First-principles data

1. Cs3KTe2 [P-4m2]: PET-OMAD-S (machine-learned potential) formation energy per atom -1.0 eV/atom
2. β-mercury(II) sulfide: PBEsol V/N 26 Å³ per atom [experiment: volume 25.05 Å³/atom (diffraction)]